DFT results

With PW91, we obtain for NaCrO2 (C2/m) a net magnetic moment μ of 0.00 μB/atom.
Calculations on Al1 Ga1 In1 N3 (No. 156) with GGA-PBE yield a cell length a of 3.076 Å, a c-axis length of 7.608 Å, a mass per unit volume of 6.752 g/cm^3, a mean nearest-neighbour distance of 2.144 Å, a shortest In–neighbor distance in the first coordination shell of 2.296 Å and a largest In–ligand distance in the first coordination shell of 2.304 Å.
Calculations on Na2Se (P63/mmc) (at 0.5 GPa) with GGA-PBE yield an arithmetic mean of the Voigt and Reuss shear moduli of 7.84 GPa, an E_Hill of 21.45 GPa, a single-crystal elastic constant C11 of 46.54 GPa, a single-crystal elastic constant C12 of 41.13 GPa and a single-crystal elastic constant C13 of 14.37 GPa.
Calculations on w-boron nitride (No. 186) (-1% equibiaxial strain in (11-20)) with GGA-PBEsol yield a cell length a of 2.525 Å, a c-axis length of 4.163 Å, a mass per unit volume of 3.564 g/cm^3, a mean nearest-neighbour distance of 1.547 Å, a shortest B–neighbor distance in the first coordination shell of 1.547 Å and a largest B–ligand distance in the first coordination shell of 1.559 Å. When unstrained BN (wurtzite, P63mc) is measured, a = 2.55 Å (300 K) and the density is 3.48 g/cm³ (300 K).
Calculations on Hf1 O6 Sr2 Zr1 (No. 123) (with the lattice vectors of Ba2HfZrO6) with revTPSS yield a calculated E_gap of 3.50 eV.
With LDA, we obtain for ZnGeO2 (P4/nmm) (on the lattice of SnGeO2) an average electron effective mass of 0.49 m0.
With LDA, we obtain for In3AlSb4 (Pmmm) a volume per atom of 25.8 Å³ per atom.
Calculations on Ge2 Ir1 Ni1 (No. 11) with r2SCAN+rVV10 yield an average DOS within approximately ±0.2 eV of the Fermi level of 0.243 states/eV per atom.
Calculations on beta-zirconium monosilicide (No. 63) (-2.25% equibiaxial strain in (010)) with GGA-PBE yield an average DOS within approximately ±0.2 eV of the Fermi level of 0.274 states/eV per atom, a strain energy of 19.58 meV per atom and an average in-plane stress (tensile positive) of -8.222 GPa.
Calculations on a two-dimensional structure of Hf1 Se1 Te1 (biaxial in-plane strain ε = +1.5%) with GGA-PBEsol yield an average DOS within approximately ±0.2 eV of the Fermi level of 0.183 states/eV per atom, a strain energy of 3.963 meV per atom and an average in-plane stress σ_2D (+ tensile, − compressive) of 1.060 N/m.
With GGA-PBEsol, we obtain for NiSi (nickel monosilicide) (No. 194) a ΔE_f of -0.04 eV/atom. Measurements on NiSi (Pnma) find a formation enthalpy of -86.3 kJ/mol.
With GGA-PBE, we obtain for Al1 In1 O3 (No. 155) (ordered R32 structure with 75% unlike-atom pairs) a cell length a of 5.238 Å, a c-axis length of 13.76 Å, a mass per unit volume of 5.784 g/cm^3 and a mean nearest-neighbour distance of 1.991 Å.
With GGA-PBEsol, we obtain for Al1 N2 Y1 (No. 12) an average electron effective mass of 0.38 m0.
Calculations on K2 Nb1 S6 Ta1 (No. 225) with SevenNet-0 (machine-learned potential) (remark: without LO-TO splitting) yield an ω_max(Γ) of 419 1/cm.
With GGA-PBE, we obtain for Mo1 N1 Ti1 (No. 160) a mass per unit volume of 7.100 g/cm^3, a mean nearest-neighbour distance of 2.089 Å, a cell length a of 2.989 Å, a c-axis length of 14.31 Å and a mean distance between the nitrogen site and the 6 closest atoms of 2.096 Å.
Calculations on Mo1 O8 Ta1 V1 (No. 1) (ordered P1 structure with 80% unlike-atom pairs) with PET-OMat-S (machine-learned potential) yield a ΔE relative to the Cm configuration of 3.043 meV per atom.